At the r2SCAN, with independent particles level, V6Cr5Ru (Immm) shows a thin-film extinction coefficient (k) at λ = 193 nm of 2.56, a thin-film refractive index (n) at λ = 193 nm of 0.80 and a thickness for OD 3 at 193 nm of 44 nm. At the HSE06 level, (XeF2)(N2O4) (P-1) shows a theoretical smallest direct gap of 4.03 eV. At the Boltzmann equation in r2SCAN+rVV10 level, CdIn2GeAs4 (I-42m) shows a wave-like tunneling fraction of the lattice thermal conductivity at 300 K from the Boltzmann transport equation with r2SCAN of 0.88 %, a lattice thermal conductivity anisotropy ratio κ_max/κ_min at 300 K (BTE, r2SCAN) of 1.09, a lowest principal lattice thermal conductivity at 300 K from the phonon Boltzmann equation with r2SCAN force constants of 9.22 W m⁻¹ K⁻¹, a mean fractional phonon linewidth at T = 300 K from r²SCAN Boltzmann transport calculations of 1.14 %, a directionally averaged lattice thermal conductivity κ_L at 300 K from the r2SCAN phonon BTE of 9.74 W m⁻¹ K⁻¹ and a direction-averaged lattice thermal conductivity κ_L for 20 nm grains at 300 K from dispersion-corrected r2SCAN of 1.85 W m⁻¹ K⁻¹. According to a fit to the RPA's screening (on r2SCAN's bands), InSiS3 (R-3) has a range-separation parameter of 1.26 Å⁻¹. At the r2SCAN level, BaHf(BO3)2 (R-3) shows a ΔH_f of -3.21 eV per atom. At the r2SCAN level, Zr2Al4C5 (R-3m) shows a ΔH_f of -0.51 eV per atom. At the r2SCAN level, hcp Gd (P63/mmc) shows a max. atomic moment of 7.59 μB, a volume magnetization μ_0M of 2.73 T and an energetic preference for ferromagnetism over the lowest-lying alternative ordering of 6 meV per magnetic atom. In experiments on it, the ordered moment is 6.44 μB (single crystal, for Gd, local 4f moment by spin density integration, below saturation at unstated measurement temperature, excludes conduction electron polarization, polarized neutron diffraction) and the saturation magnetisation is 2.66 T (hcp, 0 K). According to r2SCAN+rVV10, Ag2Cu2TiS4 (I-42m) has a cell volume per atom of 20.1 Å3/atom. According to r2SCAN, InHf3N2 (P-6m2) has a transport spin polarisation P_t (negative for minority spin) of 0.00 %, a smallest principal value of the plasma frequency tensor of 3.01 eV, an ω_p (maximum over directions) of 3.37 eV, a resistivity–mean free path product of 19.0 10⁻¹⁶ Ω m², a ρλ figure of merit along the optimum axis of 18.2 10⁻¹⁶ Ω m² and a resistivity × electron MFP, worst axis of 20.9 10⁻¹⁶ Ω m². According to r2SCAN, NaBiO2 (C2/c) has a cell volume per atom of 15.5 Å3/atom. Measurements on it find a volume of 15.60 Å³/atom (diffraction). At the r2SCAN level, FeCo3Ge (Cmcm) shows a ΔH_f of -0.13 eV per atom. At the HSEsol level, InAl3As4 (P-43m) shows a ΔH_f of -0.53 eV per atom.